compound & symmetry & system & theory & remark & result & measured \\
\hline
rhombohedral Bi$_{2}$Te$_{3}$ (dibismuth tritelluride) & R$\bar{3}$m & biaxially strained by +2.4% in the (0001) plane, cell otherwise fixed & PBE+D3(BJ) & - & calculated band gap 0.2 eV & unstrained Bi2Te3 (rhombohedral tetradymite, R-3m): band gap 0.15 eV (spectroscopy) \\
monoclinic Sc$_{3}$B$_{5}$N$_{8}$ & C2 & in the unit cell of Al$_{3}$B$_{5}$N$_{8}$ & BLYP & - & calculated smallest direct gap 2.706 eV & - \\
Ca2Bi2O5 & P21/c & - & SCAN & - & mean electron mass 0.87 electron masses & - \\
defect chalcopyrite cadmium gallium sulfide & - & - & PBE & - & density 3.831 g/cm³; mean distance to the nearest neighbour 2.346 Å; lattice constant a 5.640 Å; lattice constant c 10.36 Å; mean distance from the Ga site to its 4 nearest neighbours 2.311 Å & density 4.03 g/cm³ (defect chalcopyrite), a = 5.577, c = 10.08 Å (defect chalcopyrite, 298 K) \\
monoclinic ReMo$_{3}$S$_{4}$Te$_{4}$ & Pm & - & rev-vdW-DF2 & - & calculated band gap 0.0 eV & - \\
Tl3ClBr2 & P-6m2 & -2.4% biaxial strain in the (0001) plane & PBE & - & lowest optical phonon at the zone centre (negative if imaginary) 23.54 cm⁻¹ & - \\
orthorhombic Co$_{5}$Cr$_{2}$Ge$_{5}$ & Cmcm & - & PBE & - & energy of formation 0.0 eV per atom & - \\
rhombohedral AlTi$_{5}$SiC$_{3}$ & R3m & - & SevenNet-l3i5 (machine-learned potential) & - & energy of formation -0.8 eV per atom & - \\
monoclinic Ag$_{3}$Na$_{2}$Cl$_{5}$ & C2/m & - & SevenNet-l3i5 (machine-learned potential) & - & volume 23 Å³ per atom & - \\
L21 SnMgNi$_{2}$ & - & - & PBEsol & - & energy of formation -0.3 eV per atom & - \\
monoclinic SiGeAs$_{2}$O & P2$_{1}$ & - & PBEsol & - & volume 20 Å³ per atom & - \\
zinc-blende titanium(IV) carbide & F$\bar{4}$3m & - & PET-OMAD-S (machine-learned potential) & without LO-TO splitting & top optical phonon 570 cm⁻¹ & - \\
HfWO5 & Pmn21 & at 16 GPa & TPSS & - & mean electron mass 0.60 electron masses & - \\
rhombohedral ordered Ga$_{0.6}$Al$_{0.4}$P$_{0.6}$As$_{0.4}$ & R3m & +1.5% shear, axes [0001] and [1$\bar{1}$00] & GFN1-xTB (tight binding) & - & energy relative to the unstrained cell 0.472 meV/atom; shear stress 0.451 GPa & - \\
tetragonal ordered NaTa$_{0.5}$Nb$_{0.5}$O$_{3}$ & P4/mmm & - & PBEsol & - & volume 12 Å³ per atom & - \\
trigonal AlGa$_{2}$N$_{3}$ & P3m1 & - & HSE06@PBE & - & calculated band gap 3.7 eV & AlGa2N3 (alloy, P63mc): band gap 4.09 eV (film, photoluminescence peak) \\
monoclinic WBaP$_{2}$O$_{8}$ & C2/m & - & PBEsol & - & calculated band gap 0.0 eV & - \\
BaNi2Si2O8 & P-3m1 & - & r²SCAN & - & largest spin moment on one atom 2.020 μB & - \\
rhombohedral VTiO$_{3}$ & R3c & (10$\bar{1}$0) biaxial strain, ε = -2% & PBE & - & volume 10 Å³ per atom & - \\
orthorhombic WSnO$_{5}$ & Pmc2$_{1}$ & [001] axis strained uniaxially by -2% & r²SCAN & - & volume 16 Å³ per atom & - \\
GeBi$_{2}$Se$_{2}$Te$_{2}$ & - & atomically thin sheet, uniaxially strained in-plane by +1%, normal to a shortest lattice vector & optB88-vdW & - & energy relative to the unstrained cell 0.516 meV/atom; uniaxial stress, positive in tension 0.650 N/m & - \\
hexagonal GaN (gallium mononitride) & P6$_{3}$/mmc & - & LDA & - & lowest optical phonon at the zone centre (negative if imaginary) -25.70 cm⁻¹ & - \\
hexagonal Ru$_{6}$MoTi & P$\bar{6}$m2 & - & PET-MAD-S 1.6 (machine-learned potential) & - & volume 14 Å³ per atom & - \\
tetragonal FeTiLa$_{2}$O$_{6}$ & P4/mmm & - & r2SCAN+rVV10 & - & calculated band gap 0.0 eV & - \\
orthorhombic Zn$_{3}$SeTe$_{2}$ & Cmc2$_{1}$ & - & PBE+D3 & - & lowest optical phonon at the zone centre (negative if imaginary) 30.68 cm⁻¹ & - \\
ZnAl2Se4 & - & sheet & PBEsol & - & density of states within about 0.2 eV of the Fermi level 0.180 states/eV per atom & - \\
InGaPAs & P-4m2 & -0.75% biaxial strain in the (001) plane & GFN1-xTB (tight binding) & without LO-TO splitting & top optical phonon 353 cm⁻¹ & - \\
tetragonal CoRuMoTi$_{3}$ & P4mm & (001) biaxial strain, ε = +1% & RPBE & - & net moment 0.1 μB per atom & - \\
orthorhombic Mg$_{3}$CO & Cmme & under 8 GPa & LDA & - & volume 13 Å³ per atom & - \\
YVCo3Si & P6/mmm & - & PBE & - & lattice constant a 5.183 Å; lattice constant c 7.249 Å & - \\
monoclinic ordered W$_{0.5}$Mo$_{0.5}$O$_{3}$ & Pm & (001) biaxial strain, ε = +2% & LDA & doubtful & mean electron mass 0.95 electron masses & - \\
zinc-blende ZnS & F-43m & - & PBEsol & - & Poisson's ratio (Hill average) 0.309; longitudinal speed of sound in a polycrystal 5.461 km/s; transverse speed of sound in a polycrystal 2.870 km/s; elastic Debye temperature 356.7 K & Poisson's ratio 0.29 (sphalerite, CVD material), longitudinal speed of sound 5.36 km/s (sphalerite), transverse speed of sound 2.78 km/s (from the shear modulus and density), Debye temperature 315 K (zincblende) \\